Simulation summary

At the DFT-HSE06 level, a sheet of SnPt2S2Te2Se2 shows a calculated band gap of 1.93 eV.
At the DFT-r2SCAN level, the (001) surface of orthorhombic HfTa$_2$Ge$_6$ [#21] (6.8 Å thick film) shows a calculated band gap of 0.00 eV.
According to HSE06@PBE, BaSrHf2O6 [Fm-3m] has a calculated band gap of 5.46 eV.
According to DFT-PBEsol, the (10-10) surface of hexagonal InAlO$_3$ [#194] (5.6 Å thick film) has a calculated band gap of 1.58 eV.
At the HSE06@PBE level, the (100) surface of tetragonal YOF (9.5 Å thick film) shows a calculated band gap of 5.10 eV. Experimentally, bulk YOF (R-3m) has a band gap of 7.2 eV (powder).
At the HSE06@PBE level, monoclinic GeSiO$_4$ [#4] shows a calculated band gap of 5.91 eV.
According to GW (G₀W₀@PBEsol), tetragonal HfZr$_2$TiO$_8$ [#121] has a calculated band gap of 5.42 eV.
According to DFT-PBEsol, monoclinic Sc$_4$InAl$_3$N$_8$ [#10] has a calculated band gap of 0.74 eV.
At the DFT-PBE level, trigonal FePd$_2$Co$_3$Ni$_3$ [#157] shows a calculated band gap of 0.00 eV.
At the rSCAN level, a sheet of NbMoSe4 [Pmma] (1 layer) shows a calculated band gap of 0.00 eV.
According to DFT-PBEsol, the (110) surface of B2 CuZn (12.4 Å thick film) has a calculated band gap of 0.00 eV. Measurements on bulk CuZn (Pm-3m) find a band gap of 0 eV (metallic, no gap).
According to HSE06@PBE, the (100) surface of monoclinic HfSnS$_4$ [#4] (6.2 Å thick film) has a calculated band gap of 2.45 eV.
At the DFT-PBEsol level, spinel Y2MgS4 [Fd-3m] shows a calculated band gap of 1.69 eV. As measured, Y2MgS4 (phase not stated) has a band gap of 2.38 eV (monoclinic).
According to TPSS, Pt3Au2Ag [Amm2] has a calculated band gap of 0.00 eV.
At the PBE0 level, cubic BaSnO$_3$ [#221] shows a calculated band gap of 2.73 eV. When it is measured, the band gap is 2.99 eV (cubic perovskite, single crystal, 300 K, optical absorption).
At the PBE0@PBE level, the (110) surface of cubic BN [#216] (9.0 Å thick film) shows a calculated band gap of 4.47 eV. Experiment gives bulk BN (zincblende, F-43m) a band gap of 6.4 eV (300 K).